First-principles data

Formula	Space group	System	experiment	Method	Remark	Result
Be4SO3	P-43m	-	-	AM05	-	Hill-averaged shear modulus GH 112.8 GPa; Young's modulus E in the Hill approximation 275.3 GPa; maximum zone-centre phonon frequency ω_max of the modelled cell 939.7 cm^-1; ΔE_mix vs. F-43m BeS and F-43m BeO 267.9 meV per atom; Voigt-Reuss-Hill Poisson ratio ν_VRH 0.220; aggregate compressional wave velocity VP 10.59 km/s
Rh3Ti5	#123	-	-	HSE06	-	computed Eg 0.00 eV
MoCo4Al3	P4/mmm	-	-	PBEsol	-	transverse wave speed cT in a polycrystalline solid 3.780 km/s; Debye temperature from elastic wave velocities 549.8 K
In2Al2PSb3	P3m1	-	-	r2SCAN	-	frequency of the lowest Γ-point optical mode (negative values denote imaginary frequencies) 33.80 cm^-1
CuPd2Fe	#123	-0.75% strain applied along the [001] axis	-	MACE-MPA-0 (machine-learned potential)	-	mean atomic volume 13.9 Å³ per atom
Sc4Lu	#139	-	-	PET-OMat-S (machine-learned potential)	-	mean atomic volume 25.6 Å³ per atom
Mg6CaSr2N6	#162	-	-	WC	-	ΔHf -1.00 eV atom⁻¹
PbSn3Mo2	#42	-	-	PBEsol	-	aggregate compressional wave velocity VP 4.775 km/s; transverse wave speed cT in a polycrystalline solid 2.796 km/s; Debye temperature from elastic wave velocities 335.7 K
Zn2CdMg2Se5	#119	at the lattice parameters of Mg2CdZn2S5	-	r2SCAN	without LO-TO splitting	maximum zone-center phonon frequency (no LO-TO splitting) 397 cm^-1
Hg3MgS4	#121	-	-	TASK	-	directionally averaged hole effective mass (harmonic mean) 0.387 m_0
NbLaSr2O6	#87	-	-	PBEsol	-	ΔHf -3.05 eV atom⁻¹
SnInLaSr	#216	-	-	BEEF-vdW	-	mean atomic volume 32.6 Å³ per atom
Zn2BeSe3	#156	-	-	r2SCAN	-	mean atomic volume 20.9 Å³ per atom
K4AuCl3	Pm-3m	-	-	PBEsol	-	frequency of the lowest Γ-point optical mode (negative values denote imaginary frequencies) 31.48 cm^-1; direction-averaged optical dielectric constant 2.750; orientationally averaged refractive index in the long-wavelength limit 1.658; double refraction (ne − no) 0.000
Ta3Mo2WB6	C2	-	-	r2SCAN	-	mass per unit volume 12.65 g/cc; mean nearest-neighbour distance 2.111 Å; unit-cell edge length a 7.022 Å; b 8.552 Å; unit-cell parameter c 4.486 Å; conventional unit cell angle β 106.6 degrees
CuLiH	#123	-	-	LDA	-	mean atomic volume 8.9 Å³ per atom
In2CdMg9	#164	-	-	r2SCAN	-	mean atomic volume 22.0 Å³ per atom
Pt3P2	#115	at the lattice parameters of Rh3P2	-	r2SCAN	-	out-of-plane (c-axis) ρλ product 15.74 10⁻¹⁶ Ω m²
Rb2KP	#225	-	-	r2SCAN	-	Voigt-Reuss-Hill Poisson ratio ν_VRH 0.343
10H-ZnS	-	under biaxial strain of -2.4% in the (0001) plane	unstrained ZnS (F-43m): highest zone-centre phonon = 276.9 cm⁻¹ (inelastic neutron scattering at room temperature)	PBEsol	without LO-TO splitting	maximum zone-center phonon frequency (no LO-TO splitting) 352 cm^-1
B5PAs2Sb2	Imm2	-	-	PET-OMat-S (machine-learned potential)	-	K0 116 GPa
VRh7	Fm-3m	-	-	LDA	-	ΔHf -0.19 eV atom⁻¹
Zr5TiC3	#146	-	-	PBEsol	-	resistivity ρ at 300 K 42.3 μΩ-cm
Hf2CGe	R3m	-	-	MACE-MPA-0 (machine-learned potential)	-	elastic constant C44 85.13 GPa; Voigt-Reuss-Hill Poisson ratio ν_VRH 0.289; aggregate compressional wave velocity VP 4.776 km/s; transverse wave speed cT in a polycrystalline solid 2.603 km/s; Debye temperature from elastic wave velocities 343.1 K